Simulation summary

When Nb$_{2}$WMoSe$_{8}$ (space group Imm2) is calculated with PBE+D3(BJ), the longest W–neighbour distance in the first coordination sphere is 2.546 Å. When Sr2RuNbO6 (space group I4/m) (-1.5% biaxial strain in the (001) plane) is calculated with GGA-PBEsol, the strain along the (001) plane normal is 1.108 %. We ran GGA-PBEsol on Ti$_{3}$Nb$_{3}$Al$_{2}$C$_{4}$ (space group P$\bar{3}$m1) and found that its E$_{f}$ is -0.8 eV atom⁻¹. When pyrolusite (MnO$_{2}$) (biaxially strained by -1.2% in the (001) plane) is calculated with HSE (remark: doubtful: differences from other cells or methods may come from unequal k-meshes, smearings or other settings), the maximum atom-resolved spin moment is 2.503 μB. Measurements on unstrained MnO2 (rutile, P42/mnm) find an ordered moment of 2.34 μB (for Mn, neutron scattering). When V4AlC3 MAX phase (space group P63/mmc) (+1.5% biaxial strain in the (0001) plane) is calculated with GGA-PBEsol, the density of states within about 0.4 eV of the Fermi energy is 0.455 states/eV per atom. We ran DFT-LDA on rutile SnO$_{2}$ (initial structure: Imma) and found that its isotropic shear modulus μ (Hill approximation) is 75.12 GPa, its Hill Young's modulus E$_{H}$ is 199.0 GPa, its elastic tensor component C$_{11}$ is 209.7 GPa, its elastic tensor component C$_{12}$ is 172.3 GPa, its elastic tensor component C$_{13}$ is 145.6 GPa and its elastic tensor component C$_{33}$ is 403.9 GPa. As measured, it has a shear modulus of 101.67 GPa (rutile, 298 K, Hill average from single-crystal constants, ultrasonic pulse), a Young's modulus of 263 GPa (298 K), a C11 of 261.7 GPa (single crystal), a C12 of 177.2 GPa (cassiterite (rutile structure), 298 K), a C13 of 155.5 GPa (single crystal) and a C33 of 449.6 GPa (cassiterite (rutile structure), 298 K). We ran r²SCANh on Ga$_{2}$ScAlO$_{6}$ (space group R3) (ordered, space group R3, 12% unlike pairs) and found that its theoretical energy gap is 5.5 eV. When trigonal Al2LuO6Y (space group P-3m1) is calculated with GGA-PBE, the atomic volume is 12 Å³ per atom.